crystal, space group, system, functional, remark, result, lab value
wurtzite aluminum nitride, P6_3mc, -, r2SCAN, -, V/N 10.4 Å^3/atom, volume 10.43 Å³/atom (diffraction)
Ni3Sn, Pmmn, "(100)-oriented surface, 6.4 Å film", r2SCAN, -, E_vac − E_F 4.79 eV, -
Al4Te2SeS, P3m1, -, r2SCAN+rVV10, doubtful: it includes the strain energy of another functional's geometry, formation energy from the elements -0.62 eV per atom, -
PtNiZn2, Pmmm, "(110)-oriented surface, 8.6 Å film", vdW-DF-cx, -, DOS within ~0.2 eV of E_F 0.384 states/eV per atom, -
SbI3Cl2F6, P-1, -, PBE+D3(BJ), doubtful, hole conductivity effective mass (directional harmonic mean) 4.366 m₀, -
Mg3ZnF8, Immm, -, vdW-DF-cx, -, average electron effective mass 0.54 m₀, -
orthorhombic SiP, Cmc21, "sheet, 2 layers", LDA, -, electron affinity 4.30 eV, -
Sc4AlN5, I4/mmm, "(110)-oriented surface, 8.8 Å film", SevenNet-0 (machine-learned potential), -, surface energy per unit area 0.95 J/m2, -
NaLiC2, Imm2, -, PBE, -, V/N 15.5 Å^3/atom, -
cubic strontium disilicide, -, "(001)-oriented surface, 9.8 Å film", revPBE, -, E_vac − E_F 3.44 eV, -
SrMg3, P6_3/mmc, -, LDA, -, formation energy from the elements -0.05 eV per atom, -
WMoS4, Cm, "two-dimensional crystal, 1 layer", PBE+D3(BJ), -, electron affinity 4.01 eV, -
Ga3As2Sb, Imm2, "(100)-oriented surface, 8.3 Å film", PBE0@PBE, -, calculated E_g 2.14 eV, -
TiTaRe2, Fm-3m, "neutral antisite Ti on the Ta sublattice, 32-atom cell", rVV10, -, DOS within ~0.4 eV of E_F 0.568 states/eV per atom, -
FeB (iron monoboride), Pnma, "(001)-oriented surface, 4.0 Å film", PBEsol, -, surface energy per unit area 3.23 J/m2, -
cubic perovskite potassium nickel trifluoride, -, -, PBE, not the ground state, calculated maximum bandgap in the neighbourhood of the Fermi energy 1.163 eV, "band gap 6.2 eV (cubic perovskite, approximate value)"
MgV2O6 (magnesium metavanadate), C2/m, "(010)-oriented surface, 5.2 Å film", LAK, doubtful: it includes the strain energy of another functional's geometry, surface energy per unit area 0.51 J/m2, -
ZnSiCS, R3m, "two-dimensional crystal, 5 layers", PBE+D3(BJ), -, calculated E_g 0.00 eV, -
GaBiO3, R3c, -, MS2, -, calculated E_g 3.02 eV, -
Al5P2As3, Cm, "(010)-oriented surface, 5.9 Å film", PBE, doubtful: it includes the strain energy of another functional's geometry, surface energy per unit area 0.85 J/m2, -
SnSi2N4, P21/m, "(010) surface, 7.6 Å film", PBEsol, -, surface energy per unit area 2.06 J/m2, -
SiGe, Pmma, "(001)-oriented surface, 5.6 Å film, hydrogen-capped", PBEsol, -, electron affinity 3.44 eV, -
PbSnI4, P2/m, "two-dimensional crystal, 1 layer", HSE06@PBE, -, calculated E_g 2.82 eV, -
Fe2AlB2, Cmmm, "N on the B site, 25% N", PBEsol, -, unit-cell edge length a 2.782 Å; b lattice parameter 10.68 Å; cell length c 3.103 Å; avg. dopant–NN distance (2 neighbors) 1.471 Å; change in cell volume per atom 3.620 %, -
CsTaTe3, P6_3/mmc, -, PBE, -, DOS within ~0.4 eV of E_F 0.419 states/eV per atom, -
CSi3, P-4m2, -, vdW-DF, -, DOS within ~0.4 eV of E_F 0.098 states/eV per atom, -
GaSe, C2/m, "sheet, 3 layers", HSE06@PBE, -, calculated E_g 1.80 eV, "GaSe (single tetralayer (Se-Ga-Ga-Se), P-6m2): optical gap 3.3 eV (monolayer, cathodoluminescence)"
orthorhombic TiNiSi, Pnma, "(100) surface, 12.3 Å film", LDA, doubtful: it includes the strain energy of another functional's geometry, surface energy per unit area 3.19 J/m2, -
YSi2 (yttrium disilicide), P6/mmm, "(11-20)-oriented surface, 10.2 Å film", PBE, -, calculated E_g 0.00 eV, "bulk YSi2 (phase not stated): band gap 0 eV (metallic, no gap)"
SnGeO4, Cmmm, -, PBEsol, -, unit-cell edge length a 6.449 Å; b lattice parameter 6.561 Å; cell length c 3.061 Å; density 6.548 g/cm³; mean distance to the closest neighbouring atom 1.928 Å; shortest interatomic distance 1.881 Å, -
Ge5Si, Imm2, -, r2SCAN, -, V/N 22.3 Å^3/atom, -
Si2CO2, I-4m2, "two-dimensional crystal, 3 layers", HSE06@PBE, -, electron affinity 3.98 eV, -